Simulation summary

r²SCAN+rVV10 predicts that butanethiol adsorbed on bare Ta(110) (1.23 nm² cell) has a closest S···Ta contact, S of the molecule to Ta of the surface of 2.50 Å and a net Bader charge of the adsorbed molecule of -0.37 e. DFT-r2SCAN predicts that interstitial H in amorphous In-Ga-Zn oxide (In:Ga:Zn = 3:1:1) (charge -1, as a hydroxyl whose O is bonded to Zn at 1.97 Å, In at 2.17 Å, In at 2.60 Å, with the next O 1.89 Å from H) (remark: a learned potential made the glass; this method's wavenumbers just missed their lab check) has an O-H stretching vibration wavenumber without anharmonic correction of 3528 cm⁻¹, a R_O-H of 0.975 Å and a q_Bader(H) of 0.60 e. harmonic transition-state theory on r²SCAN+rVV10//rev-vdW-DF2 predicts that the reaction Ru(C6H6)(chd)* → Ru(cyclo[CH2CHCHCHCHCH])(C6H6)* + H* on Ru(10-15) (chd: 1,3-cyclohexadiene) (remark: the same calculation in rev-vdW-DF2 missed its lab check on barriers; DFT didn't follow the whole path) has a log10 of the forward rate constant in s⁻¹ at 200 °C of 8.8, a log10 of the forward rate constant in s⁻¹ at 300 °C of 9.5, a log10 of the forward rate constant in s⁻¹ at 400 °C of 9.9, a log10 of the reverse rate constant in s⁻¹ at 300 °C, per site at unit coverages of -9.7 and a log10 of the reaction probability per incident gas molecule at 300 °C of 0.0. RPBE + defect scattering theory gives substitutional Pt (Pt(Ag)) in silver in Fm-3m (remark: spin-orbit coupling would change it) a dρ_0/dc (c → 0) of 1.03 μΩ cm per at.%. detailed balance with unit sticking on RPBE//rev-vdW-DF2 gives cyclo[C(CH₂CH₃)CH₂CH₂CH₂CH]* on Ir(211) (remark: the same calculation in rev-vdW-DF2 missed its lab check on binding energies) a log10 of the desorption rate constant in s⁻¹ at 200 °C of 9.8, a log10 of the desorption rate constant in s⁻¹ at 300 °C of 11.3 and a log10 of the desorption rate constant in s⁻¹ at 400 °C of 12.2. r²SCAN+rVV10 gives the etch step HF(g) → F (on 1 W) + H (on 3 W) (HF breaking its H-F bond) on bare WC(0001), ending in W (surface unit cell of 0.88 nm²) (remark: not checked against measurements) an intrinsic barrier from the adsorbed state of 0.09 eV, an apparent activation barrier relative to the separated reactants of -0.35 eV and an activation energy of the reverse reaction of 1.61 eV. B2GP-PLYP-D3(BJ)//ωB97X-D3(BJ) gives the gas-phase dissociative electron attachment e⁻ + BHEt2 → BHEt⁻ + C2H5 (remark: not checked against measurements; a ground state's spin is unsure) an Eth (thermochemical, 0 K) of 4.15 eV. PBEsol on r²SCAN+rVV10 geometries predicts that Sc-doped rutile TiO₂ with 2 Sc replacing Ti and 1 O vacancy per 8 formula units (Imm2 configuration, lowest in energy of those found, (001) film with biaxial strain η = 0%, axes in the ideal rutile setting, b ≥ a) (remark: not checked against measurements) has a mean Ti Born charge Z* parallel to a of 5.36 e, a mean Born effective charge Z*bb of Ti of 5.36 e, a Born effective charge along c averaged over all Ti ions of 6.15 e, a mean Sc Born charge Z* parallel to a of 4.18 e, a mean Born effective charge Z*bb of Sc of 4.18 e and a Born effective charge along c averaged over all Sc ions of 4.96 e. DFT-r2SCAN gives molybdenum disilicide in I4/mmm (C11b crystal, shear plane (010), shear direction [100], cell otherwise free to relax) an initial shear modulus of 204 GPa. transition-state theory with Eckart tunneling on PBE0-D3(BJ)//ωB97X-D3(BJ) gives the gas-phase reaction MoCl5 + SiH(OSiH3)3 → Mo(Si(OSiH3)3)Cl4 + HCl (second reactant: a molecular model of a hydride; surface modeled: silica) (remark: not checked against measurements; another of the model's groups binds in the highest saddle, which may lie too low) a base-10 logarithm of the limiting high-pressure rate constant k∞ in cm³ molecule⁻¹ s⁻¹ at 100 °C of -24.3, a base-10 logarithm of the limiting high-pressure rate constant k∞ in cm³ molecule⁻¹ s⁻¹ at 200 °C of -22.6, a base-10 logarithm of the limiting high-pressure rate constant k∞ in cm³ molecule⁻¹ s⁻¹ at 300 °C of -21.4 and a base-10 logarithm of the limiting high-pressure rate constant k∞ in cm³ molecule⁻¹ s⁻¹ at 400 °C of -20.5. DFT-PBEsol gives the band of the antisymmetric C-H stretch of CH3 bonded to N (4 modes per cell) at the reacting site after the step SiMe3(NMe2) → SiMe3* + NMe2* on bare AlN(10-10) (0.9 nm² cell) (remark: the product may have lower forms) a mean bond distance of the stretching bonds of 1.113 Å. LAK ΔSCF on r²SCAN geometries predicts that an O atom (neighbours Ga at 1.91 Å (which has 4 O), Ga at 1.95 Å (6 O), In at 2.15 Å (4 O); 2.25 Å from the defect) at an O vacancy holding one H (charge +1; as H on metal; the missing O was bonded to 2 In and 1 Ga; nearest metals Ga at 1.9 Å, In at 2.0 Å, In at 2.1 Å, Ga at 3.4 Å and In at 3.6 Å) in a-InGaO (In:Ga = 2:1) (remark: not checked against measurements; a learned potential made the glass; without the cell's charged background, about 0.2 eV higher per unit of positive charge) has an O 1s BE shift vs. mean O BE of the defect-free film of 0.03 eV. DFT (LDA) predicts that a bilayer of H-MoSTe (Te-Mo-S from the bottom) on WSe2 sliding from AbA BcB to AbA CaC stacking (stacking written from the bottom layer up, anion sites capitalized, lattice mismatch fully accommodated by strain) (remark: not checked against measurements) has a lattice constant a of 3.271 Å, a change in the electrostatic potential discontinuity, top-side minus bottom-side vacuum of 91.8 mV, a switchable 2D polarisation (half the magnitude of the change in vertical dipole per unit area) of 0.406 pC/m, a sliding energy barrier from AbA CaC stacking of 21.53 meV per unit cell, a sliding energy barrier per unit area from AbA CaC stacking of 2.323 meV/Å^2 and a sliding barrier (out of AbA BcB stacking) of 13.57 meV per unit cell. DFT-PBEsol predicts that lead metastannate in R3c (remark: this method missed its lab check) has a calculated band gap of 1.6 eV. Experimentally, PbSnO3 (Fd-3m) has a band gap of 2.8 eV (powder, UV-vis diffuse reflectance). TASK gives an O vacancy with added NH near the interface of amorphous SiO2 on amorphous InGaZnO4 (model 2) (2.3 Å into the amorphous InGaZnO4 from interface 1) (remark: one site in one model; the glass itself may hold the carrier; the passivant doesn't stay bonded at the defect; includes a wider rearrangement of the stack; the same calculation in HSE06 missed its lab check) a Fermi level above the amorphous InGaZnO₄ VBM at which charge states +2 and 0 have equal formation energy of 0.52 eV. r²SCAN+rVV10 gives a surface O atom (bonded to 2 Zn, and to Hf of the adsorbate; 0.6 Å above the adsorbate-free surface's top heavy atom) beside the adsorbed product of the step Hf(NEtMe)4 → Hf(NEtMe)3* + NEtMe* on pristine (10-10)-oriented slab of wurtzite-phase ZnO (surface concentration Γ = 0.75 nm⁻²) (remark: the product may have lower forms) an O-Zn bond length (min) of 2.04 Å, a maximum O–Zn bond length of 2.11 Å and a d(O–Hf_ads) of 1.96 Å. DFT-HSE06 predicts that an extra hydrogen atom in an interstitial position near the boundary between HfO₂/SiO₂ and the (001) face of Si₀.₇₅Ge₀.₂₅ strained to match silicon (0.6 Å into the amorphous SiO2 from interface 4, the lower (001) face of Si0.75Ge0.25 against SiO2, bonded to 2 Si at charge +1, bonded to 1 Si at charge -1) (remark: one site in one model; a lower state of another sort isn't counted; its depth differs with its charge; this method missed its lab check) has an Et − Ev (0/-1), Si₀.₇₅Ge₀.₂₅ of 0.78 eV, a (0/-1) charge transition level below the CBM of Si₀.₇₅Ge₀.₂₅ of 0.13 eV, a Fermi level above the amorphous HfO₂ VBM at which charge states 0 and -1 have equal formation energy of 4.29 eV, an energy from the 0/-1 transition level up to the amorphous HfO₂ CBM of 1.27 eV, a Fermi level above the amorphous SiO₂ VBM at which charge states 0 and -1 have equal formation energy of 4.87 eV and an energy from the 0/-1 transition level up to the amorphous SiO₂ CBM of 2.61 eV. DFT-r2SCAN predicts that wurtzite-structure AlN with 16.7% of its cation sites occupied by Lu ((0001) film, +3% biaxial strain, one Al₄₀Lu₈N₄₈ SQS) (remark: the same calculation in r2SCAN+rVV10 missed its lab check) has an electromechanical coupling coefficient k_t² of 20.5 %. DFT-PBEsol predicts that polar orthorhombic (Pca21) Hf₀.₅Zr₀.₅O₂ with Al on 3.12% of the cation sites and F on 1.56% of the anion sites (all stresses relaxed to zero, one SQS model Zr₁₆Hf₁₅AlO₆₃F, homogeneous (not domain-wall) switching with polar and spacer layers swapped) (remark: not checked against measurements; another path to the same state is lower) has a switching barrier Eb of 85.3 meV per formula unit. DD-r²SCAN predicts that an O–O defect pair (O(C)–O(C)) in 4H-silicon carbide (lowest-energy structure taken separately for each charge) (remark: not checked against measurements) has an Ω_rel at q = 0 of 3.1 Å³, a biaxial strain coefficient of the formation energy, (001) plane, tensile strain positive, charge state q = 0 of -75 meV/%, a lowest slope of formation energy vs. tensile strain among defect orientations, uniaxial stress along [100], charge 0 of -156 meV/% and a rate of change of the formation energy with uniaxial-stress tensile strain along [100], q = 0, highest value over orientations of 73 meV/%. r²SCAN + a Boltzmann size-effect model predicts that CrB-type scandium monosilicide (single-crystalline, (110) top surface, in-plane current with I ⟂ [001], specularity parameter p = 0 at all surfaces) (remark: not checked against measurements; its bulk resistivity comes from a calculation that missed its lab check) has a thin-film resistivity at 295 K and 5 nm thickness of 55.2 μΩ cm, a thin-film resistivity at 295 K and 10 nm thickness of 44.1 μΩ cm and a thin-film resistivity at 295 K and 20 nm thickness of 38.2 μΩ cm. PW6B95-D3(BJ)//ωB97X-D3(BJ) gives the gas-phase oxidative addition RhCp + SiH2Cl2 → Rh(SiH2Cl)CpCl (remark: the same calculation in ωB97M-V missed its lab check on transition metals' reaction enthalpies) a molar reaction enthalpy ΔrH at T = 298 K of -157.9 kJ mol⁻¹. scalar-relativistic Hartree-Fock predicts that a free pair of neutral tellurium and iodine atoms (lowest-energy state found, with respect to the isolated atoms) (remark: not checked against measurements) has a potential energy of interaction with the atoms 2.4 Å apart of -0.116 eV. DD-PBE0 on HSE06 geometries gives Be on the Si site (Be(Si)) in α-quartz silica (charge -1, spin 1/2, about C1 symmetry, nucleus: O with 1 Si at 1.61 Å and 1 Be at 1.65 Å, with the most spin) (remark: the sign means little, as η is near 1) an oxygen-17 quadrupole coupling constant (QCC) of 8.37 MHz. r²SCAN-D4/SMD//B3LYP-D4 with no outer waters gives the aqueous equilibrium [TiF4(H2O)2]⁻ + F⁻ ⇌ [TiF5(H2O)]²⁻ + H2O (remark: the same calculation in ωB97M-V/SMD missed its lab check; the method's mean absolute error on like measurements is 8.8 log units) a log K for binding at 25 °C of 9.5. DFT-r2SCAN predicts that an O atom (neighbours Ga at 1.91 Å (which has 5 O), In at 2.16 Å (5 O), In at 2.17 Å (5 O), In at 2.22 Å (6 O)) in InGaZnO₄ in the amorphous phase (quenched structure 4, no defects) (remark: not checked against measurements; a learned potential made the glass) has an initial-state contribution to the O 1s binding energy shift from the average over O atoms in the defect-free film of 0.25 eV. DFT-PBEsol gives Ti substituting for Ru at the Σ5 (310)[001] symmetric tilt grain boundary in CsCl-type RuAl (one solute atom per 0.84 nm²) (remark: not checked against measurements) a segregation energy at the most stable site, relative to a substitutional site in bulk RuAl (negative = favorable segregation) of -1.55 eV. LAK on r²SCAN geometries gives an O atom (bonded to 4 Zn; 2.89 Å from the defect) at interstitial H (charge -1; as H on metal; nearest metals Zn at 1.7 Å, In at 2.0 Å, In at 2.8 Å, In at 3.0 Å and Zn at 3.1 Å) in a-InGaZnO (In:Ga:Zn = 5:1:6) (remark: such values missed their lab check; a learned potential made the glass; usually not the lowest form at this charge; the sign means little, as η is near 1) a NQCC C_Q for ¹⁷O of 0.63 MHz. rev-vdW-DF2 on r²SCAN+rVV10 geometries gives one CO2 molecule in methylated silica glass (SiCOH) with equal numbers of methyl groups and Si atoms (simulation cell Si₂₂C₂₂O₃₃H₆₆) (at the bottleneck of one simulation cell, centered 0.97 Å from the nearest atom of the unperturbed glass, shortest guest–host contact O···H 2.51 Å) (remark: not checked against measurements; the glass is a bond-switching model; a lower path may be missing) an Ea for permeation (highest transition state on the easiest route through the glass vs. the free gas) of 0.14 eV and an Ea for diffusion (highest transition state on the easiest route through the glass vs. the most stable site) of 0.46 eV. HSE06 on r²SCAN+rVV10 geometries predicts that a bilayer of GaSe-type In2SSe (S-In-In-Se from the bottom) on InSe in AbbA CaaC stacking (stacking written from the bottom layer up, anion sites capitalized, lattice mismatch fully accommodated by strain) (remark: not checked against measurements) has a valence band maximum with respect to the top-side vacuum level, at 0.15 of the Γ→K distance of -6.182 eV, a proportion of the valence-band-edge state localised in layer 1 from the bottom of 58 %, a proportion of the valence-band-edge state localised in layer 2 from the bottom of 42 %, a CBM energy at the Γ point referenced to the top-surface vacuum level of -4.251 eV, a share of the CBM partial charge density in layer 1 from the bottom of 25 % and a share of the CBM partial charge density in layer 2 from the bottom of 75 %. ωB97M(2)//PBE0-D3(BJ) predicts that the gas-phase reaction AlH2(NMe2) → AlH + HNMe2 (remark: not checked against measurements) has a ΔH(298 K) of reaction of 211.9 kJ mol⁻¹. BEEF-vdW on rescaled rev-vdW-DF2 geometries gives substitutional Al at the Si site 5.0 Å below the Si/Ti-terminated TiSi(210) surface (axes b < c < a) (remark: the same calculation in rev-vdW-DF2 missed its lab check on pure metals) a substitutional energy of Al at the Si site (μ_Al and μ_Si from the pure solids) of 0.92 eV.